DFT results

With PET-OMat-S (machine-learned potential), we obtain for NiIrDy2 [Fm-3m, #225] (+0.5% [001] uniaxial strain) an energy difference ΔE with respect to the unstrained lattice of 0.168 meV/atom and a uniaxial tensile stress (negative in compression) of 0.542 GPa.

Calculations on ordered Ge0.5SiSn0.5C [Imm2, #44] with DFT-PBEsol yield a near-Fermi-level density of states (DOS, window half-width ≈ 0.2 eV) of 0.252 states/eV per atom.

Calculations on ZrLi5NAs2 [P4/mmm, #123] with MACE-MPA-0 (machine-learned potential) yield a G_H of 40.80 GPa, a Hill-averaged Young's modulus of 101.0 GPa, a single-crystal elastic constant C11 of 112.0 GPa, a single-crystal elastic constant C12 of 29.09 GPa, a single-crystal elastic constant C13 of 30.44 GPa and a single-crystal elastic constant C33 of 191.2 GPa.

Calculations on an atomically thin sheet of PbO (+2% uniaxial strain along the shortest lattice vector, other dimensions fixed) with rev-vdW-DF2 (remark: without LO-TO splitting) yield a highest Γ-point phonon frequency of 491 cm^-1.

With DFT-PBE, we obtain for ordered GaSe0.5S0.5 [R3m, #160] a calculated band gap of 1.1 eV.

Calculations on cubic SrF2 (+1.5% isotropic strain within the (001) plane) with DFT-PBE yield a crystal density of 4.090 g/cc, a mean nearest-neighbour distance of 2.549 Å, a shortest F nearest-neighbour distance of 2.549 Å, a longest F–X distance (X = first-shell neighbor) of 2.549 Å and a strain component in the direction normal to (001) of -0.976 %. As measured, unstrained SrF2 (Fm-3m) has a density of 4.24 g/cm³ (theoretical full density).

With PET-OMat-S (machine-learned potential), we obtain for AlAs a heat of formation of -0.5 eV/atom. Measurements on it find a formation enthalpy of -27.8 kcal/mol (298 K).

Calculations on NbAlN2 [P-3m1] (+2.4% biaxial strain in the (0001) plane) with DFT-PBE (remark: without LO-TO splitting) yield a highest Γ-point phonon frequency of 653 cm^-1.

Calculations on InSc6N7 [R-3m, #166] (+2.25% [11-20] uniaxial strain) with DFT-PBE yield an energy difference ΔE with respect to the unstrained lattice of 6.092 meV/atom and a uniaxial tensile stress (negative in compression) of 7.442 GPa.

Calculations on Ag8YRb [C2/m, #12] with PET-OMAD-S (machine-learned potential) (remark: without LO-TO splitting) yield a highest Γ-point phonon frequency of 171 cm^-1.

Calculations on PbZnSeTe [R3m] with DFT (LDA) yield a lowest zone-centre optic mode frequency (negative when imaginary) of 22.22 cm^-1.

With HSE06@PBE, we obtain for InGa3Se3S [P3m1] (+1.6% biaxial strain in the (0001) plane, other dimensions held) a calculated band gap of 1.1 eV.

Calculations on PbBaF4 [P4/nmm, #129] with PBE+D3(BJ) yield a volume of 18 Å³ per atom.

Calculations on ZrNbCN [R3m] with DFT-PBE (remark: doubtful: it includes the strain energy of another functional's geometry) yield a heat of formation of -1.2 eV/atom.

With DFT-PBEsol, we obtain for HfNi2 [I4/mmm] a crystal density of 11.96 g/cc, a mean nearest-neighbour distance of 2.622 Å, an a of 3.195 Å, a unit cell dimension c of 8.051 Å and a mean bond length between the Hf site and its 12 nearest neighbours of 2.733 Å.

Calculations on AlDyO3 [R-3c, #167] (fixed PrAlO3 cell) with DFT-PBEsol yield a net magnetic moment μ of 1.0 Bohr magnetons per atom.

Calculations on ordered ZnSn0.5Si0.5O3 [R3, #146] (+0.8% isotropic strain within the (0001) plane) with rigid-ion Morse (force field) yield an energy difference ΔE with respect to the unstrained lattice of 1.728 meV/atom and a direction-averaged in-plane stress σ_ip (positive for tension) of 3.365 GPa.

With DFT-PBEsol, we obtain for L12-ordered Fe3Pt a net magnetic moment μ of 2.1 Bohr magnetons per atom. As measured, Fe3Pt (Pm-3m) has a saturation moment per atom of 2.2 μB (Cu3Au (L1_2) type, ordered, extrapolated to 0 K, magnetization).

With DFT-PBE, we obtain for Mo2N [R-3m, #166] (-1.5% isotropic strain within the (0001) plane) a volume of 12 Å³ per atom. Measurements on unstrained Mo2N (I41/amd) find a volume of 11.76 Å³/atom (diffraction).

With PW91, we obtain for K2TaNbO6 [R3m] (+4.5% biaxial strain in the (0001) plane, other dimensions held) a calculated minimum vertical band gap of 2.645 eV.

With DFT-PBE, we obtain for alpha-GaPO4 [P3121, #152] (-1.5% [11-20] uniaxial strain) an average lateral strain of 0.316 %.

With MACE-MPA-0 (machine-learned potential), we obtain for ordered Mg0.5Cd0.5Sn4Se5 [P3m1, #156] (remark: without LO-TO splitting) a highest Γ-point phonon frequency of 240 cm^-1.

With DFT-PBEsol, we obtain for ordered Ga0.75Al0.25P [P3m1, #156] a crystal density of 3.702 g/cc, a mean nearest-neighbour distance of 2.356 Å, an a of 3.840 Å, a unit cell dimension c of 12.65 Å and a mean bond length between the P site and its 4 nearest neighbours of 2.358 Å.

With SevenNet-l3i5 (machine-learned potential), we obtain for spinel Fe2GeO4 a volume of 11 Å³ per atom. In experiments on Fe2GeO4 (Fd-3m), the volume is 10.63 Å³/atom (diffraction).

Calculations on B2 FeCo [Pm-3m, #221] (at 7.5 GPa) with MEAM (force field) yield a volume of 11 Å³ per atom. When FeCo (Pm-3m) at ambient pressure is measured, the volume is 11.66 Å³/atom (diffraction).

Calculations on hexagonal La2O3 [P-3m1, #164] (-1% [1-100] uniaxial strain) with PET-MAD-S 1.6 (machine-learned potential) yield an energy difference ΔE with respect to the unstrained lattice of 0.316 meV/atom and a uniaxial tensile stress (negative in compression) of -0.654 GPa.

Calculations on Tl2BC2 [I4/mmm, #139] with DFT-PBE yield a heat of formation of 1.2 eV/atom.

Calculations on TiZrPbSrO6 [P4mm, #99] (-3% [001] uniaxial strain) with DFT-PBEsol yield a volume of 13 Å³ per atom.

Calculations on NbVO4 [Cmmm, #65] (+3% biaxial (010) strain at constant perpendicular cell length) with vdW-DF-cx yield a near-Fermi-level density of states (DOS, window half-width ≈ 0.2 eV) of 0.597 states/eV per atom, a degree of spin polarisation around E_F of 85.89 % and a largest local magnetic moment (spin contribution) of 1.597 μ_B.

With EAM (force field), we obtain for CuPt2Co [P2/m, #10] a volume of 13 Å³ per atom.

With r2SCAN+rVV10, we obtain for ordered Cd0.5Hg0.5S0.75Se0.25 [R3m, #160] a heat of formation of -0.5 eV/atom.

Calculations on ZnTe [F-43m] with BLYP+D3 yield a volume of 30 Å³ per atom. Experimentally, it has a volume of 28.08 Å³/atom (diffraction).